Simulation summary

* SeTe2 (P6_3mc), at a temperature of 300 K: r²SCAN+rVV10 lattice thermal conductivity 1.9 W/(m·K), k_L (no isotope scattering) 1.9 W/(m·K), lattice contribution to the thermal conductivity with 100 nm grains 1.5 W/(m·K), phononic thermal diffusivity 1.4 mm²/s, C_V/V 1.33 MJ/(m³ K), heat-capacity-weighted anharmonic linewidth-to-frequency ratio in percent 5.9
* Ti5Te4 (I4/m), at 600 K: r2SCAN (remark: These force constants put the top of the spectrum at 262 cm⁻¹, where frozen waves give 276, so the fit is doubtful) a-axis phonon thermal conductivity κ_ph 1.4 W/(m·K), lattice thermal conductivity along [010] 1.4 W/(m·K), κ_ph ∥ c 1.6 W/(m·K)
* B2BiO6Sc (R-3), at a temperature of 300 K: r2SCAN lattice thermal conductivity 4.7 W/(m·K), k_L (no isotope scattering) 4.8 W/(m·K), lattice contribution to the thermal conductivity with 100 nm grains 3.5 W/(m·K), phononic thermal diffusivity 2.0 mm²/s, C_V/V 2.39 MJ/(m³ K), heat-capacity-weighted anharmonic linewidth-to-frequency ratio in percent 2.5
* P4RuSi4 (P1), at a temperature of 600 K: r2SCAN a-axis phonon thermal conductivity κ_ph 19 W/(m·K), lattice thermal conductivity along [010] 19 W/(m·K), κ_ph ∥ c 18 W/(m·K)
* Sr2PdSn2O8 (C2/m), at 300 K: r2SCAN a-axis phonon thermal conductivity κ_ph 8.0 W/(m·K), lattice thermal conductivity along [010] 12 W/(m·K), κ_ph ∥ c 12 W/(m·K)
* LiTa3O8 (C2/c), at 300 K: r2SCAN lattice thermal conductivity 3.3 W/(m·K), k_L (no isotope scattering) 3.3 W/(m·K), lattice contribution to the thermal conductivity with 100 nm grains 2.6 W/(m·K), phononic thermal diffusivity 1.2 mm²/s, C_V/V 2.71 MJ/(m³ K), heat-capacity-weighted anharmonic linewidth-to-frequency ratio in percent 3.2
* tetradymite-type Bi2SeTe2 (R-3m), at a temperature of 600 K: r²SCAN+rVV10 a-axis phonon thermal conductivity κ_ph 1.2 W/(m·K), lattice thermal conductivity along [010] 1.2 W/(m·K)
* AlBa2H7 (C2/c), at a temperature of 300 K: r2SCAN lattice thermal conductivity 4.2 W/(m·K), k_L (no isotope scattering) 4.2 W/(m·K), lattice contribution to the thermal conductivity with 100 nm grains 2.6 W/(m·K), phononic thermal diffusivity 3.0 mm²/s, C_V/V 1.41 MJ/(m³ K), heat-capacity-weighted anharmonic linewidth-to-frequency ratio in percent 2.1
* CeNbO4 (C2/c), at 600 K: r²SCAN+U lattice thermal conductivity 1.8 W/(m·K), k_L (no isotope scattering) 1.8 W/(m·K), lattice contribution to the thermal conductivity with 100 nm grains 1.7 W/(m·K), phononic thermal diffusivity 0.64 mm²/s, C_V/V 2.82 MJ/(m³ K), heat-capacity-weighted anharmonic linewidth-to-frequency ratio in percent 7.4
* LuSBr (Pmmn), at 600 K: r²SCAN+rVV10 a-axis phonon thermal conductivity κ_ph 3.0 W/(m·K), lattice thermal conductivity along [010] 2.6 W/(m·K), κ_ph ∥ c 0.33 W/(m·K)
* NiV2O6 (C2/c), at 300 K: r²SCAN+U a-axis phonon thermal conductivity κ_ph 2.8 W/(m·K), lattice thermal conductivity along [010] 3.0 W/(m·K), κ_ph ∥ c 4.6 W/(m·K)
* MgNiO6Si2 (C2/c), at a temperature of 600 K: r²SCAN+U a-axis phonon thermal conductivity κ_ph 5.2 W/(m·K), lattice thermal conductivity along [010] 5.0 W/(m·K), κ_ph ∥ c 7.9 W/(m·K)
* Ag2GaAlSe4 (I-4), at 300 K: r²SCAN+rVV10 lattice thermal conductivity 0.64 W/(m·K), k_L (no isotope scattering) 0.65 W/(m·K), lattice contribution to the thermal conductivity with 100 nm grains 0.59 W/(m·K), phononic thermal diffusivity 0.40 mm²/s, C_V/V 1.60 MJ/(m³ K), heat-capacity-weighted anharmonic linewidth-to-frequency ratio in percent 5.1
* CaO6RhSr2 (P2_1/c), at a temperature of 300 K: r2SCAN lattice thermal conductivity 2.4 W/(m·K), k_L (no isotope scattering) 2.4 W/(m·K), lattice contribution to the thermal conductivity with 100 nm grains 1.9 W/(m·K), phononic thermal diffusivity 0.97 mm²/s, C_V/V 2.47 MJ/(m³ K), heat-capacity-weighted anharmonic linewidth-to-frequency ratio in percent 3.4
* EuMg2Bi2 (P-3m1), at 300 K: r²SCAN+rVV10 a-axis phonon thermal conductivity κ_ph 5.9 W/(m·K), lattice thermal conductivity along [010] 5.9 W/(m·K), κ_ph ∥ c 6.8 W/(m·K); vs measured: thermal conductivity 3.9 W/(m K) (polycrystal, 305 K, less the electrons' part)
* GeTe4Y4 (C2/m), at a temperature of 300 K: r²SCAN+rVV10 lattice thermal conductivity 4.6 W/(m·K), k_L (no isotope scattering) 4.7 W/(m·K), lattice contribution to the thermal conductivity with 100 nm grains 2.8 W/(m·K), phononic thermal diffusivity 3.6 mm²/s, C_V/V 1.29 MJ/(m³ K), heat-capacity-weighted anharmonic linewidth-to-frequency ratio in percent 0.73